DFT results

compound & symmetry & system & functional & cell volume per atom [Å³ per atom] & observed \\
\hline
A-lanthanum oxide & - & +1% uniaxial strain along [0001] & DFT (PBE) & 16.7 & unstrained La2O3 (Ia-3): volume = 18.62 Å³/atom (diffraction) \\
Hf3ZrN2 & Amm2 & -2.4% uniaxial strain along [001] & PET-MAD-S 1.6 (machine-learned potential) & 15.3 & - \\
Si$_{3}$Ge & P3m1 & at 1.5 GPa & DFT (PBEsol) & 20.4 & - \\
anatase titanium dioxide & I4$_{1}$/amd & -1.5% biaxial strain in the (100) plane & r2SCAN meta-GGA & 11.2 & unstrained TiO2 (I41/amd): volume = 11.37 Å³/atom (298 K, diffraction) \\
HfCrCSi & R3m & at 6 GPa & PET-OMat-S (machine-learned potential) & 12.8 & - \\
Ti$_{3}$AlSi & Pm$\bar{3}$m & - & PET-MAD-S 1.6 (machine-learned potential) & 19.3 & - \\
NaCl-type tin monosulfide & - & - & PET-OMAD-S (machine-learned potential) & 23.6 & volume = 24.39 Å³/atom (diffraction) \\
KInP$_{2}$S$_{7}$ & C2 & -3% biaxial strain in the (010) plane & MACE-MPA-0 (machine-learned potential) & 25.5 & unstrained KInP2S7 (C2): volume = 24.74 Å³/atom (diffraction) \\
rhodochrosite (MnCO3) & R-3c & -1% biaxial strain in the (10-10) plane & MACE-MPA-0 (machine-learned potential) & 10.9 & unstrained MnCO3 (R-3c): volume = 10.29 Å³/atom (295 K, diffraction) \\
Hf4CN3 & C2/m & C2/m order with 46% unlike pairs & PET-OMAD-S (machine-learned potential) & 11.6 & - \\
C15 HfW$_{2}$ & Fd$\bar{3}$m & - & DFT (PBEsol) & 17.7 & volume = 18.16 Å³/atom (diffraction) \\
PdNi$_{3}$Ge$_{4}$ & Pm & at 5 GPa & DFT (PBE) & 14.1 & - \\
HfTe$_{2}$ (hafnium ditelluride) & P$\bar{3}$m1 & - & PBE+D3(BJ) & 28.5 & - \\
AlInP$_{2}$ & P4/mmm & - & SevenNet-l3i5 (machine-learned potential) & 18.7 & - \\
Eu$_{5}$B$_{4}$P$_{6}$ & P4/mbm & - & PBE+U & 19.9 & - \\
cubic hafnium oxide & - & - & PBE+SOC & 10.9 & volume = 11.15 Å³/atom (diffraction) \\